DFT results

With DFT (PBE), we obtain for Sn2GeSiO8 (Cmm2, #35) (+3% (010) biaxial strain, out-of-plane dimension fixed) a strain-induced change in total energy of 30.75 meV/atom and a mean in-plane stress σ∥ (positive = tensile) of 14.26 GPa.
Calculations on ReSTe (P-3m1, #164) with DFT-LDA yield a DOS near EF (about ±0.2 eV) of 0.663 states/eV per atom.
With DFT (PBEsol), we obtain for gold dioxide (Cmcm, #63) a DOS near EF (about ±0.2 eV) of 0.766 states/eV per atom.
Measurements on RbCuO (I4/mmm) find a volume of 22.04 Å³/atom (diffraction). Calculations on RbCuO (I4/mmm, #139) with r2SCAN meta-GGA yield a volume per atom of 21.9 Å³/atom.
Calculations on YScGa4N6 (Cm, #8) (-0.8% isotropic strain within the (100) plane) with r2SCAN meta-GGA yield a strain-induced change in total energy of 1.233 meV/atom and a mean in-plane stress σ∥ (positive = tensile) of -1.941 GPa.
Calculations on TaSi (Cmmm) with DFT (PBE) yield a frequency of the lowest Γ-point optical mode (negative values denote imaginary frequencies) of -74.14 cm⁻¹.
With PET-OMat-S (machine-learned potential), we obtain for ordered In0.75Al0.25N (Pm, #6) (+1.5% isotropic strain within the (100) plane) a volume per atom of 14.9 Å³/atom.
With DFT (PBEsol), we obtain for ScGa2BP4 (Pm) a volume per atom of 19.1 Å³/atom.